Computed values

HSE06 predicts that TaCrV8 in C2/m has a theoretical band gap of 0.00 eV.
GGA-PBEsol predicts that ZnSnP14 in Pnma (+1.5% uniaxial strain along [010]) has a volume of 19.3 Å³/atom.
optB86b-vdW gives Cu3Au-type Cu3Pd a volume of 12.5 Å³/atom. Experimentally, it has a volume of 12.56 Å³/atom (diffraction).
SCAN+rVV10 gives RuTa15 in Pm-3m (2.5 GPa) a density of states within about 0.4 eV of the Fermi level of 1.132 states/eV per atom.
PET-OMat-S (machine-learned potential) gives Ga2BP2As in I-4m2 a bulk modulus of 90 GPa.
r²SCAN predicts that Zr3GeO8 in I-42m (uniaxial [001] strain of +1.6%) has an energy relative to the unstrained cell of 2.274 meV/atom and a uniaxial stress, positive in tension of 4.414 GPa.
r²SCAN predicts that B20 iron monosilicide (uniaxial [110] strain of +3%) has an energy relative to the unstrained cell of 11.53 meV/atom and a uniaxial stress, positive in tension of 11.37 GPa.
MACE-MPA-0 (machine-learned potential) gives BiTi7 in I4/mmm an elastic constant C11 of 114.1 GPa, an elastic constant C12 of 121.4 GPa, an elastic constant C13 of 99.20 GPa, an elastic constant C33 of 145.4 GPa and an elastic constant C44 of 61.96 GPa.